Simulation summary

compound  space group  system  experiment  method  remark  result
monoclinic Cu1 I16 K7 Pb4  No. 6  -  -  HSEsol  -  density 4.09 g/cm³; energy relative to competing phases 20 meV per atom
monoclinic Cs2 Mo1 O12 Pb1 W2  No. 5  -  -  r2SCAN  -  theoretical bandgap 2.83 eV
orthorhombic B2 Nb1 Ti1  No. 63  -  -  r2SCAN  -  elastic shear modulus 143 GPa; modulus of elasticity in tension 351 GPa
cubic Ge2 N4 Si1  No. 227  -  -  r2SCAN  -  density 5.81 g/cm³; energy relative to competing phases 198 meV per atom; cohesive energy 4.82 eV atom⁻¹
monoclinic Ca2 Fe2 K1 La2 O12 Sb1 Ti1  No. 4  -  -  r2SCAN  -  density 5.33 g/cm³; energy relative to competing phases 115 meV per atom; cohesive energy 5.69 eV atom⁻¹
orthorhombic O4 S1 Zn1  No. 63  -  -  HSE06  -  n-type Fermi surface complexity factor Nv*K* from HSE06 1; HSE06 conduction-band effective mass in the light-mass direction 0.41 m₀; maximum eigenvalue of the electron effective mass tensor at the HSE06 level 0.51 m₀; assured Nv*K* for electrons (HSE06) 1; assured DOS mass md* for electrons from HSE06 0.45 m₀; minimum direct CB1–CB2 splitting near the CBM (HSE06, up to 5 eV) 3.12 eV
tetragonal As5 S1 Sc5 Sr1  No. 123  -  -  r2SCAN  -  formation enthalpy -1.66 eV atom⁻¹
triclinic Cd11 H1 Li18 S39 Sb1 Sn9  No. 1  -  -  r2SCAN  -  formation enthalpy -0.95 eV atom⁻¹
hexagonal Nb1 Ni3  No. 194  -  -  RPBE  +2.94 eV on another face  RPBE adsorption energy of C relative to that of O 3.15 eV
cubic Ge13 Ru4 Sm3  No. 223  -  -  r2SCAN  4f moments left out  net magnetization 0.00 μ_B/atom
orthorhombic N4 Y3 Zr1  No. 65  -  -  r2SCAN+rVV10  -  net magnetization 0.00 μ_B/atom
tetragonal Dy3 Ga3 O12 Sc2  No. 142  -  -  r2SCAN  -  formation enthalpy -3.15 eV atom⁻¹
YCuMg3S5  C2/m  -  -  r2SCAN+U, scaled to measurement  -  Mn²⁺ emission energy (r2SCAN+U) 1.86 eV
monoclinic Te4 V3  No. 12  -  volume 22.29 Å³/atom (diffraction)  r2SCAN+rVV10  -  V/N 23.9 Å³ per atom
(101)-oriented tetragonal Al1 Pt4 Zn11 surface  No. 111  -  -  RPBE  -  ΔE_O (RPBE) -0.61 eV; ΔE_C (RPBE) 3.75 eV; RPBE adsorption energy of C relative to that of O 4.35 eV
trigonal N2 Ta1 Zn1  No. 156  -  -  r2SCAN  -  formation enthalpy -0.64 eV atom⁻¹
(025)-oriented monoclinic Li2 S12 W5 surface  No. 3  -  -  r2SCAN+rVV10  may be polar  surface energy γ 0.90 J/m2
monoclinic S24 Sc4 Zr9  No. 12  -  -  r2SCAN  -  net magnetization 0.00 μ_B/atom
CrBe31C16  I-43m  (211) surface  -  r2SCAN  -  surface energy γ 2.35 J/m2
(101)-oriented tetragonal Al2 Ge1 Se1 surface  No. 122  -  -  r2SCAN+rVV10  may be polar  surface energy γ 1.00 J/m2
hexagonal C1 Ta1  No. 194  -  C1 Ta1 (B1, Fm-3m): shear modulus 220 GPa (300 K); C1 Ta1 (Fm-3m): Young's modulus 560 GPa  PBEsol  -  elastic shear modulus 185 GPa; modulus of elasticity in tension 465 GPa
(10-1)-oriented monoclinic B2 Cd1 Ir5 Mg1 Ni1 surface  No. 10  slab: large  -  r2SCAN  -  r²SCAN adsorption energy of H2O -0.80 eV; r²SCAN adsorption energy of NH3 -1.24 eV; r2SCAN adsorption energy difference (H2O minus NH3) 0.44 eV
triclinic Ir1 Li1 O6 Sr2  No. 1  -  -  r2SCAN  the crystal is unstable  O2 release energy -4.86 eV per molecule
monoclinic Ir1 P1 Sb1  No. 4  -  -  r2SCAN+rVV10  -  density 10.33 g/cm³; cohesive energy 5.17 eV atom⁻¹